inverse spinel NiAl2O4 (Imma) by hybrid DFT (HSE06) -> theoretical maximum bandgap in the neighbourhood of the Fermi energy 4.934 eV, theoretical HOMO-LUMO energy gap ΔEHL 4.934 eV, largest local magnetic moment (spin contribution) 1.687 μ_B; vs observed: NiAl2O4 (spinel, Fd-3m): optical gap = 3.34 eV (ceramic, 298 K, UV-Vis absorption)
orthorhombic ScIn3GaN5 (Imm2), aluminum substitutional on indium (AlIn) (site 1 of 3), sublattice concentration 1/15 by DFT (r2SCAN) -> theoretical maximum bandgap in the neighbourhood of the Fermi energy 0.812 eV, theoretical HOMO-LUMO energy gap ΔEHL 0.812 eV
tetragonal MgZnO2 (I-42d), lithium substitutional on zinc (LiZn), 25% Li doping, +0.75% biaxial strain in the (001) plane by r2SCANh -> theoretical maximum bandgap in the neighbourhood of the Fermi energy 3.485 eV, theoretical HOMO-LUMO energy gap ΔEHL 0.000 eV, total spin magnetic moment of the cell 1 μ_B, largest local magnetic moment (spin contribution) 0.157 μ_B; vs observed: MgZnO2 (alloy, P63mc): band gap = 4.5 eV (film)
Bi2S2Se, arsenic substitutional on selenium (AsSe) in a sheet, sublattice concentration 1/7 by hybrid DFT (HSE06) -> theoretical maximum bandgap in the neighbourhood of the Fermi energy 1.051 eV, theoretical HOMO-LUMO energy gap ΔEHL 0.336 eV, total spin magnetic moment of the cell 1 μ_B, largest local magnetic moment (spin contribution) 0.372 μ_B